Simulation summary

Within DFT-r2SCAN, La3InGa (Fmmm) is found to have a volume of 30.4 Å³ per atom.

Within DFT-r2SCAN, KAgCO3 (Ibca) is found to have a volume of 14.3 Å³ per atom. Experimentally, it has a volume of 14.58 Å³/atom (293 K, diffraction).

Within DFT-r2SCAN, Pt3Ag5 (C2/m) is found to have a volume of 16.4 Å³ per atom.

Within DFT-r2SCAN, ZrNiAl3 (Pnma) is found to have a volume of 15.8 Å³ per atom.